DFT results

Ga$_3$AuSc$_2$ in P3m1, neutral Sc$_{\mathrm{Au}}$ defect, 36-atom cell, from the pure elements by PET-OMAD-S (machine-learned potential) -> defect formation enthalpy ΔH$_f$ 2.18 eV
thenardite-type Cd$_2$SiO$_4$, neutral Cd$_{\mathrm{Si}}$ defect, 28-atom cell by DFT-r2SCAN -> mean radial displacement of the defect's first coordination shell (positive outward) 0.397 Å, largest displacement of a host atom 0.452 Å
InCuCoSc(110) slab in F-43m, 4.4 Å film by N12 -> N(E) within ~0.2 eV of E$_F$ 0.759 states/eV per atom, maximum local spin moment 0.007 Bohr magnetons
ScPtSn in F-43m, (110) surface, 11.2 Å film by DFT-r2SCAN -> N(E) within ~0.2 eV of E$_F$ 0.627 states/eV per atom
Fe$_2$O$_3$ in R-3c by DFT-r2SCAN (remark: doubtful: the run may have ended in a false, metastable or unconverged electronic or spin state) -> atomic volume 8.7 Å3/atom [measured: volume 10.06 Å³/atom (diffraction)]
BaGe3Te2Se2 in Pm by PET-OMat-S (machine-learned potential) (remark: doubtful: the cell and its end members may not have kept one structure) -> alloy formation enthalpy from the Pm parent compounds BaGe$_3$Se$_4$ and BaGe$_3$Te$_4$ -18.69 meV/atom
Mg$_3$CaC$_4$O$_{12}$ in R32, P$_{\mathrm{O}}$ defect (site 2 of 3), 1 in 24 by DFT-PBEsol -> net μ$_{spin}$ per cell 1 Bohr magnetons, maximum local spin moment 0.224 Bohr magnetons
TiSbTe in C2/m, neutral Sb-on-Ti antisite, 30-atom cell, from the pure elements by PET-MAD-S 1.6 (machine-learned potential) -> defect formation enthalpy ΔH$_f$ 2.83 eV
OsOCl$_2$ in Immm, N$_{\mathrm{O}}$ defect, 1 in 9 by DFT-r2SCAN -> N(E) within ~0.4 eV of E$_F$ 0.218 states/eV per atom
HfZr3P4 in Pm-3m, neutral C interstitial, 32-atom cell by r2SCAN+SOC -> N(E) within ~0.4 eV of E$_F$ 0.413 states/eV per atom
TlMgCsTe$_2$(010) slab in C2/m, 9.4 Å film by HSEsol -> theoretical minimum direct band gap 2.485 eV
Au$_6$CaGe$_2$ in P4/mmm, neutral Va$_{\mathrm{Au}}$ defect (14-fold site), 36-atom cell, from the pure elements by DFT-r2SCAN -> defect formation enthalpy ΔH$_f$ 0.48 eV